First-principles data

At the G0W0 with the Bethe-Salpeter equation (from r2SCAN) level, BaCa2Si3O9 (P-1) shows a calculated optical gap E_opt from G_0W_0 plus the Bethe-Salpeter equation of 7.18 eV, a lowest direct exciton energy (G0W0+BSE) of 7.18 eV and a calculated binding energy of the exciton associated with the optical gap of 0.65 eV.

When MgAl2S4 (Pnma) is measured, the optical gap is 4.33 eV (at 13 K, by optical absorption, on a single crystal). According to G0W0 with the Bethe-Salpeter equation (from r2SCAN), MgAl2S4 (Pc, #7) has a calculated optical gap E_opt from G_0W_0 plus the Bethe-Salpeter equation of 5.37 eV, a lowest direct exciton energy (G0W0+BSE) of 5.37 eV and a calculated binding energy of the exciton associated with the optical gap of 0.43 eV.

Experiment gives Ba2MgB6O12 (R-3) an optical gap of 6.97 eV (single crystal, UV transmission cut-off). According to G0W0 with the Bethe-Salpeter equation (from r2SCAN), Ba2MgB6O12 (R-3m) (remark: estimated for the indirect exciton, with the direct one at 7.69 eV) has a calculated optical gap E_opt from G_0W_0 plus the Bethe-Salpeter equation of 7.43 eV.

According to G0W0 with the Wannier-Mott model (from r2SCAN), Sc3Cu3Sb4 (I-43d) (remark: with the Wannier-Mott model standing in for that equation) has a calculated optical gap E_opt from G_0W_0 plus the Bethe-Salpeter equation of 0.64 eV.